In experiments on MoSi2 (I4/mmm), the volume is 13.42 Å³/atom (diffraction). At the PBEsol level, tetragonal molybdenum disilicide shows a V/N of 13.3 Å³ per atom.
As measured, unstrained LiNbO3 (R3c) has a volume of 10.61 Å³/atom (293 K, diffraction). At the PET-OMat-S (machine-learned potential) level, lithium niobate [C2/m] ((001) in-plane biaxial strain of -0.5%) shows a V/N of 12.8 Å³ per atom.
At the PBE level, zirconium monogermanide [Cmcm] shows a V/N of 21.6 Å³ per atom.
At the optB88-vdW level, Zr4S5Se3 [Pm] shows a V/N of 24.0 Å³ per atom.
Measurements on Ta2Co (I4/mcm) find a volume of 15.49 Å³/atom (diffraction). According to PBE, Ta2Co [I4/mcm] has a V/N of 15.6 Å³ per atom.
At the MACE-MPA-0 (machine-learned potential) level, SnGeSeTe [R3m] shows a V/N of 28.6 Å³ per atom.
At the SCAN level, Sn2Ge2SSe3 [R-3m] ((0001) in-plane biaxial strain of +2.4%) shows a V/N of 24.5 Å³ per atom.
According to PET-MAD-S 1.6 (machine-learned potential), Ga2AlPAs2 [I-4m2] has a V/N of 22.0 Å³ per atom.
At the PET-OMat-S (machine-learned potential) level, HgZnSSe [R3m] shows a V/N of 25.2 Å³ per atom.
According to PBEsol, AuInSn [Cm] ((001) in-plane biaxial strain of +1%) has a V/N of 24.8 Å³ per atom.
Experiment gives unstrained PbGeO3 (R-3) a volume of 17.08 Å³/atom (293 K, diffraction). According to PBE, lead metagermanate [Cm] (under uniaxial strain of +2% in the [100] direction) (remark: doubtful: it relaxed to a cell whose proportions differ from the given one's by over 8%) has a V/N of 16.7 Å³ per atom.
When LaGaO3 (R-3c) is measured, the volume is 11.91 Å³/atom (diffraction). According to PBEsol, rhombohedral LaGaO3 [R-3c] has a V/N of 11.7 Å³ per atom.
At the PBE level, Pd3Ni3Cd2N2 [P4mm] shows a V/N of 13.2 Å³ per atom.
At the LDA level, NbMoS3Se [P3m1] shows a V/N of 18.3 Å³ per atom.
At the LDA level, Pb6SeS5 [C2/m] ((010) in-plane biaxial strain of -1.5%) shows a V/N of 24.5 Å³ per atom.
According to AM05, Ba2ZrTaO6 [P4/mmm] has a V/N of 14.1 Å³ per atom.
At the GFN1-xTB (tight binding) level, InGaN2 [P-4m2] shows a V/N of 14.8 Å³ per atom.
According to r²SCAN, Cs2CuInI6 [Fm-3m] (at p = 2 GPa) has a V/N of 37.0 Å³ per atom.
At the PET-OMAD-S (machine-learned potential) level, Ag2InGaTe4 [Fmm2] (under uniaxial strain of +2.4% in the [010] direction) shows a V/N of 31.8 Å³ per atom.
At the Stillinger-Weber (force field) level, Cd3HgS2Se2 [Pmm2] ((100) in-plane biaxial strain of -1.5%) shows a V/N of 25.8 Å³ per atom.
According to PBE, sodium orthovanadate [I-42m] ((001) in-plane biaxial strain of +0.8%) has a V/N of 15.4 Å³ per atom.
According to PBE+U, Rb2K4V2O7 [Pc] has a V/N of 20.2 Å³ per atom.
At the PBEsol level, Pb4HgSnS6 [P-3m1] shows a V/N of 24.8 Å³ per atom.
At the SevenNet-l3i5 (machine-learned potential) level, IrPt2NiGe2 [P-4m2] shows a V/N of 14.9 Å³ per atom.